* Na2InBiBr6 (space group R3): r2SCAN calculated bandgap energy 2.5 eV
* Na6CdS4 (space group P63mc), at the lattice parameters of Na6FeS4: HSE06 calculated bandgap energy 3.3 eV [observed: unstrained Na6CdS4 (P63mc): band gap = 2.92 eV (diffuse reflectance)]
* MgTiTe2 (space group P63/mmc): r2SCANh calculated bandgap energy 0.4 eV
* CuCAsS (space group R3m): HSE06 calculated bandgap energy 1.1 eV
* KAuH3 (space group I4/mmm): HSEsol calculated bandgap energy 2.3 eV
* BaMnAs (space group P4/nmm), on the lattice of BaMnP: MS2 calculated bandgap energy 0.0 eV
* SrRu2Ga5 (space group Immm), [010], [100] shear strain component = +4.5%: HSE06 calculated bandgap energy 0.0 eV
* CdPb4S5 (space group I4/mmm), +2% uniaxial strain along [100], other dimensions held: evGW@r2SCAN calculated bandgap energy 1.3 eV
* KTlI2 (space group R-3m), under 8 GPa: DD-RSH-CAM calculated bandgap energy 3.6 eV
* ordered W0.4Mo0.6 (space group C2/m): LDA calculated bandgap energy 0.0 eV
* Zr4NiPt3Ge4 (space group Pm), +3% uniaxial strain parallel to [010]: PBEsol calculated bandgap energy 0.0 eV
* Y3In3Si (space group Imm2): PBEsol calculated bandgap energy 0.0 eV
* C14H14N4O4 (space group P-1), biaxial ε_∥ = +3%, (001) plane: rVV10 calculated bandgap energy 1.6 eV
* PtMo2Se2Te4 (space group P-6m2), +2% biaxial strain in the (0001) plane: MS-PBEl calculated bandgap energy 0.0 eV
* Sc2Sn3 (space group Immm): PBEsol calculated bandgap energy 0.0 eV
* AgGaSnSe4 (space group Imma): HSE06 (remark: doubtful) calculated bandgap energy 0.6 eV [observed: AgGaSnSe4 (tetragonal): band gap = 1.7 eV]
* Bi3SbSeTe5 (space group Pm), biaxial ε_∥ = +1%, (001) plane: HSE06+D3 calculated bandgap energy 0.5 eV
* AsOF (space group Cc), biaxial ε_∥ = +2%, (100) plane: HSE06+D3 calculated bandgap energy 5.6 eV
* ScRu2BP (space group Cmcm): HSE06 calculated bandgap energy 0.0 eV
* ordered AlAs0.875Sb0.125 (space group I-42m): r2SCAN+rVV10 calculated bandgap energy 1.6 eV
* Cs2FeSe2 (space group Ibam): HSE06 (remark: doubtful: the run may have ended in a false, metastable or unconverged electronic or spin state) calculated bandgap energy 0.4 eV
* Cd5SnSe4Te2 (space group Pmm2): LDA calculated bandgap energy 0.0 eV
* Li3PSe4 (space group Pmn21): PBE0 calculated bandgap energy 3.6 eV
* C9H4Cl3IO (space group P-1), under 3 GPa: HSE06+D3(BJ) calculated bandgap energy 4.1 eV
* B6P5As (space group Cm), [001], [010] shear strain component = +3.38%: GW (G₀W₀@HSE06) calculated bandgap energy 1.7 eV
* Mg6SnAl (space group P4/mmm), biaxial ε_∥ = +1.5%, (100) plane: HSE06 calculated bandgap energy 0.0 eV
* Y2TaNbSn2 (space group P-4m2), [110], [001] shear strain component = +1.5%: HSE06 calculated bandgap energy 0.0 eV
* Sr2HfIrO6 (space group C2/m): HSE06 (remark: doubtful) calculated bandgap energy 0.3 eV
* Au2CdSiSe4 (space group Pmn21): evGW0@PBEsol calculated bandgap energy 1.7 eV
* L12 TiPd3 (space group Pm-3m), biaxial ε_∥ = -3%, (111) plane: GW (G₀W₀@PBE) calculated bandgap energy 0.0 eV
* Ta6NbWC4N4 (space group Fmm2), +2% uniaxial strain parallel to [010]: HSE12 calculated bandgap energy 0.0 eV
* Sr2Pb3O8 (space group C2/m): HSE06 calculated bandgap energy 2.5 eV